Ca3CoIn3Sn2 intermetallic (P-62m), neutral Sn on the Ca site, relative to the pure elements, supercell of 27 atoms by PET-OMAD-S (machine-learned potential) => formation energy 1.0 eV
RhAsP (P21/c), (110) surface, 8.0 Å film by LAK (remark: doubtful: it includes the strain energy of another functional's geometry) => surface energy per unit area 1.2 J/m^2
CoAuCu4Sn6 intermetallic (P-3m1) by DFT (PBEsol) => V/N 19 Å^3/atom
SrMgPd intermetallic (Pnma), (100) facet, 7.5 Å thick by DFT (PBEsol) => work function φ 3.7 eV
barium phosphide (Ba2P) (Fd-3m) by DFT (PBEsol) => wavenumber of the lowest-lying optical phonon at the Brillouin zone centre (negative if imaginary) 40.02 cm-1
PdRh4Pt3Ag4 (Cm) by MACE-MPA-0 (machine-learned potential) => V/N 16 Å^3/atom
ordered Mg0.4Cd0.6S (R3m), neutral S vacancy defect (site 5 of 5), periodic cell with 30 atoms by r2SCAN-L => calculated largest energy gap near the Fermi level 1.681 eV, calculated energy of the lowest unoccupied state relative to the highest occupied state 1.681 eV
CrIrCo2 intermetallic (Cmcm), (001) facet, 4.0 Å thick by DFT (PBEsol) (remark: doubtful) => magnetization M 0.4 μB per atom
NbW4 intermetallic (C2/m), (100) facet, 6.5 Å thick by PET-OMAD-S (machine-learned potential) => surface energy per unit area 3.6 J/m^2
IrRuNi6Ge2Si6 (R3) by DFT-LDA => density of states N(E) averaged over approximately EF ± 0.4 eV 0.343 states/eV per atom
ordered Cd0.25Hg0.5Zn0.25Te (P1), neutral native Te interstitial, relative to the pure elements, supercell of 32 atoms by HSE06 hybrid DFT (remark: doubtful: it includes the strain energy of another functional's geometry) => formation energy 1.6 eV
Sc6C2Bi3 (I4/mmm) by DFT-LDA => calculated electronic band gap 0.0 eV
HfFeRhIn intermetallic (F-43m), neutral Hf on the In site, periodic cell with 32 atoms by HSE06 hybrid DFT => density of states N(E) averaged over approximately EF ± 0.4 eV 0.478 states/eV per atom
Ge4Si11C (Cm) by GFN1-xTB (tight binding) => density of states N(E) averaged over approximately EF ± 0.4 eV 0.106 states/eV per atom
MgHg3S3Se (R3m), (11-20) surface, 8.3 Å film by HSE06 hybrid DFT => E_vac − E_VBM 6.2 eV
NpAl3 intermetallic (Pm-3m), neutral Al vacancy defect, periodic cell with 32 atoms by rVV10 => calculated energy of the lowest unoccupied state relative to the highest occupied state 0.000 eV
cesium rubidium telluride (CsRbTe3) (Cmc21), (110) facet, 20.5 Å thick by HSE12 => E_vac − E_VBM 4.5 eV
Mo3Si4 (I4/mmm) by DFT-LDA => density of states N(E) averaged over approximately EF ± 0.4 eV 0.263 states/eV per atom
Ga4PAs3 (P-4m2), neutral Ga-on-As antisite (site 2 of 2), 32-atom cell by DFT (PBEsol) => calculated largest energy gap near the Fermi level 0.270 eV, calculated energy of the lowest unoccupied state relative to the highest occupied state 0.000 eV [experiment: Ga4PAs3 (alloy, F-43m): band gap 1.72 eV (film, photoluminescence)]
Ge3Te4 (C2/m) by DFT (PBEsol) => wavenumber of the lowest-lying optical phonon at the Brillouin zone centre (negative if imaginary) 53.63 cm-1
HFeO2 (P1), neutral O interstitial, 32-atom cell by rVV10 => net spin magnetization integrated over the cell 0.000 μ_B, largest on-site spin moment 3.532 μ_B
PdAgSn4 intermetallic (P4/mmm), (101) facet, 3.8 Å thick by rev-vdW-DF2 => work function φ 4.4 eV
sodium beryllium phosphide (NaBeP) (P-6m2), (11-20) facet, 14.6 Å thick by DFT-LDA => calculated electronic band gap 0.5 eV
barium bismuth oxide (Ba5Bi2O2) (P4/mmm), neutral O vacancy defect, periodic cell with 36 atoms by r2SCAN meta-GGA => mean outward NN displacement Δr around the defect 0.202 Å, maximum host-atom displacement 0.235 Å